Calculated properties

[HSE03] Ba2O6TiZr (space group P4mm), fluorine dopant on an oxygen site (next to 1 Ti), 1 in 24: calculated widest gap near the Fermi level = 3.632 eV, calculated gap between filled and empty levels = 0.000 eV [expt.: undoped Ba2O6TiZr (alloy, Pm-3m): band gap 3.3 eV (diffuse reflectance)]
[PBE] VNbC2 (space group P4/mmm): density of states within about 0.2 eV of the Fermi level = 0.529 states/eV per atom, mean Fermi velocity = 4.983 10⁵ m/s
[r²SCAN+rVV10] ε-AuSn2, antimony dopant on a tin site (site 1 of 2), 1 in 16: density of states within about 0.4 eV of the Fermi level = 0.349 states/eV per atom
[PBE+D3] Sb2Se3 (space group Pnma), two-dimensional structure, 2 layers: ionization potential = 5.11 eV [expt.: Sb2Se3 (orthorhombic, Pbnm setting, Pnma): ionisation energy 5.13 eV ((100) face, XPS valence band edge and secondary electron cut-off)]
[PBE] L12 ZrIr3 (space group Pm-3m), (111) surface, 11.5 Å film: work function = 4.74 eV
[HSE06@PBE] zinc blende GaP, (110) surface plane, 15.4 Å film: calculated band gap = 1.74 eV [expt.: bulk GaP (F-43m): band gap 2.24 eV (300 K)]
[PBEsol] Ba2O4Sn (space group I4/mmm), (001) surface plane, 20.2 Å film: ionization potential = 3.76 eV
[revPBE] Sc2Si3N4O3 (space group P-421m) (remark: doubtful: it includes the strain energy of another functional's geometry): formation energy = -1.78 eV/atom
[SevenNet-0 (machine-learned potential)] Ta3NbN4O4 (space group Cm): formation energy = -1.87 eV/atom
[PBEsol] wurtzite GeSi (space group P63mc): bulk modulus = 81 GPa
[PBE] Br2Cs2I4Sn (space group I4/mmm): volume = 44.5 Å³/atom
[LDA] NiPtSi (space group F-43m), (110) surface plane, 5.8 Å film (remark: doubtful: it includes the strain energy of another functional's geometry): surface energy = 1.99 J/m2
[LDA] Ba2MnO3 (space group C2/c) (remark: not the ground state): largest spin moment on one atom = 4.172 μB
[PBE0] GeSi2Sn (space group P31m): calculated band gap = 1.50 eV
[PBEsol] AlN4ScY2 (space group I4/mmm): hole mass (harmonic mean over directions) = 0.353 m_e
[RPBE] O3PbS (space group P21/m), (010) surface plane, 10.6 Å film: electron affinity = 2.64 eV
[revPBE] calcite-type BLuO3, zinc dopant on a boron site, 16.7% Zn: largest spin moment on one atom = 0.176 μB
[PBE] HfSi2 (space group Fddd), vanadium dopant on a hafnium site, 1 in 12: density of states within about 0.4 eV of the Fermi level = 0.316 states/eV per atom
[PBEsol] Th2SiGe (space group Pmc21): density of states within about 0.2 eV of the Fermi level = 0.617 states/eV per atom, shear modulus (Hill average) = 38.99 GPa, Young's modulus (Hill average) = 103.4 GPa, Poisson's ratio (Hill average) = 0.326, longitudinal speed of sound in a polycrystal = 3.950 km/s, transverse speed of sound in a polycrystal = 2.006 km/s
[PBEsol] Cu2O3Sr (space group Cmmm), neutral lithium interstitial defect, 36-atom cell: density of states within about 0.4 eV of the Fermi level = 0.307 states/eV per atom
[PBE] Ge3N8Si2Sn (space group Pm): calculated widest gap near the Fermi level = 2.446 eV, calculated gap between filled and empty levels = 2.446 eV
[PBE] InN5Sc3Y (space group Imm2), (010) surface plane, 6.9 Å film (remark: doubtful: it includes the strain energy of another functional's geometry): surface energy = 0.92 J/m2
[HSE06] GeSi2 (space group P-3m1), under +1% of biaxial strain in the (0001) plane ({111} on the underlying cubic axes): calculated widest gap near the Fermi level = 1.136 eV, calculated gap between filled and empty levels = 1.136 eV
[PBE] cubic spinel Al2S4Zn, neutral zinc monovacancy, 28-atom cell: mean outward shift of the defect site's first shell of neighbours = 0.029 Å, largest shift of a host atom = 0.033 Å
[PBEsol] CN2NbTi2 (space group Amm2), neutral titanium monovacancy (site 1 of 4), 24-atom cell, from the pure elements (remark: doubtful: it relaxed to a cell whose proportions differ from the given one's by over 8%): formation energy = 4.67 eV
[PBEsol] Au3Ni3Sn2 (space group R-3m): density of states within about 0.4 eV of the Fermi level = 0.484 states/eV per atom
[rVV10] CrO3 (space group Ama2), neutral chromium monovacancy, 32-atom cell, O-rich: formation energy = 2.02 eV
[HSE03] O5Ta2 (space group Cmmm), (010) surface plane, 13.0 Å film: calculated smallest direct gap = 3.156 eV [expt.: bulk O5Ta2 (Amm2): band gap 4.0 eV (powder, diffuse reflectance)]
[PBE] Ge11Sn5 (space group Pmm2), neutral tin monovacancy (site 2 of 3), 32-atom cell, Sn-rich (remark: doubtful: it includes the strain energy of another functional's geometry): formation energy = 1.39 eV
[PBEsol] Ba-122 (As2BaFe2), (100) surface plane, 3.9 Å film (remark: doubtful): ionization potential = 4.46 eV
[HSE06@PBE] Ge2SiN4 (space group R3m), neutral Si-on-Ge antisite (4-fold site), 28-atom cell: calculated widest gap near the Fermi level = 3.006 eV, calculated gap between filled and empty levels = 3.006 eV
[LDA] gamma AlTi, (110) surface plane, 6.0 Å film (remark: doubtful: it includes the strain energy of another functional's geometry): surface energy = 1.97 J/m2